{"formula": "Cu2ZnPbSe4", "sg": "I-4", "case": "at 6 GPa", "xc": "HISS", "volume [Å³/atom]": 22}
{"formula": "Y4SiGeS2", "sg": "I-4m2", "xc": "PET-OMat-S (machine-learned potential)", "volume [Å³/atom]": 23}
{"formula": "MoRu2IrAl2", "sg": "I4mm", "xc": "HSE12s", "volume [Å³/atom]": 13}
{"formula": "YSc4GaN6", "sg": "Pmmm", "xc": "r2SCAN meta-GGA", "volume [Å³/atom]": 12}
{"formula": "Ni2AuGa", "sg": "P4/mmm", "xc": "HSE12s", "volume [Å³/atom]": 13}
{"formula": "Ti3Ta2NbCu3Ru3", "sg": "Cmm2", "xc": "DFT (PBEsol)", "volume [Å³/atom]": 15}
{"formula": "ScZn3InO6", "sg": "R3m", "xc": "PET-MAD-S 1.6+D3(BJ) (machine-learned potential)", "volume [Å³/atom]": 12}
{"formula": "InGaAl3P5", "sg": "Imm2", "case": "ε_biax = +1% in the (001) plane", "xc": "MACE-MPA-0+D3(BJ) (machine-learned potential)", "volume [Å³/atom]": 21}
{"formula": "V2NbC2", "sg": "C2/c", "xc": "r2SCAN meta-GGA", "volume [Å³/atom]": 11}
{"formula": "V2In", "sg": "I4/mmm", "case": "+3% uniaxial strain along [001]", "xc": "HSE06 hybrid DFT", "volume [Å³/atom]": 16}
{"formula": "TiZr2S2Se4", "sg": "C2/m", "case": "+2.25% biaxial strain in the (010) plane", "xc": "r²SCAN+D3(BJ)", "volume [Å³/atom]": 24}
{"formula": "Ga7PAs5Sb", "sg": "R3m", "xc": "DFT (PBEsol)", "volume [Å³/atom]": 23}
{"formula": "Ca2CdWO6", "sg": "I4/m", "case": "6 GPa", "xc": "PET-MAD-S 1.6 (machine-learned potential)", "volume [Å³/atom]": 12}
{"formula": "SrBi2S4", "sg": "Cmcm", "xc": "PET-OMat-S (machine-learned potential)", "volume [Å³/atom]": 27}
{"formula": "211 MAX phase Ta2AlC", "xc": "DFT (PBEsol)", "volume [Å³/atom]": 14}
{"formula": "SrCuAg", "sg": "P-6m2", "xc": "DFT-LDA", "volume [Å³/atom]": 22}
{"formula": "TaNi5", "sg": "C2/m", "xc": "r2SCAN meta-GGA", "volume [Å³/atom]": 11}
{"formula": "lead(IV) sulfide", "sg": "Pnnm", "xc": "AM05", "volume [Å³/atom]": 28}
{"formula": "BaSrPb4Te6", "sg": "C2/m", "case": "-1.2% strain applied along the [010] axis", "xc": "r2SCAN meta-GGA", "volume [Å³/atom]": 37}
{"formula": "HfZrSe2Te2", "sg": "C2/m", "xc": "HSE06+D3(BJ)", "volume [Å³/atom]": 26}
{"formula": "Ti2RhPtGa2", "sg": "P-6m2", "xc": "HSE06 hybrid DFT", "volume [Å³/atom]": 15}
{"formula": "In3AlAsSb3", "sg": "R3m", "xc": "DFT-LDA", "volume [Å³/atom]": 31}
{"formula": "CsNaMg2As2", "sg": "P4mm", "xc": "PBE0", "volume [Å³/atom]": 29}
{"formula": "CsLaCdTe3", "sg": "Cmcm", "xc": "SevenNet-l3i5 (machine-learned potential)", "volume [Å³/atom]": 42, "expt.": "volume = 39.28 Å³/atom (293 K, diffraction)"}
{"formula": "L10 MnPd", "sg": "P4/mmm", "case": "+1% uniaxial strain along [001]", "xc": "DFT (PBEsol)", "volume [Å³/atom]": 14, "expt.": "unstrained MnPd (P4/mmm): volume = 14.84 Å³/atom (diffraction)"}
{"formula": "Sc2ZnAl3", "sg": "R-3m", "xc": "PET-MAD-S 1.6 (machine-learned potential)", "volume [Å³/atom]": 17}
{"formula": "NbMoN", "sg": "Pmn2_1", "xc": "DFT (PBEsol)", "volume [Å³/atom]": 13}
{"formula": "MoIr2", "sg": "Cmcm", "xc": "HISS+SOC", "volume [Å³/atom]": 14}
{"formula": "gold(I) sulfide", "sg": "Pn-3m", "xc": "DFT (PBEsol)", "volume [Å³/atom]": 24, "expt.": "volume = 21.09 Å³/atom (diffraction)"}
{"formula": "strontium zirconate", "sg": "P2_1/m", "xc": "r²SCAN+D3(BJ)-ATM", "volume [Å³/atom]": 18, "expt.": "SrZrO3 (Pnma): volume = 13.79 Å³/atom (diffraction)"}
{"formula": "SrCaGe2Se4", "sg": "P2/m", "xc": "optB88-vdW", "volume [Å³/atom]": 26}
{"formula": "Ca2Ag6AlGa3", "sg": "P-6m2", "xc": "PET-OMat-S (machine-learned potential)", "volume [Å³/atom]": 20}